As measured, CdO (Fm-3m) at ambient pressure has a volume of 12.95 Å³/atom (diffraction). DFT-PBEsol predicts that cadmium(II) oxide in P63mc, no. 186 (pressure: 4 GPa) has a V/N of 16 Å^3/atom.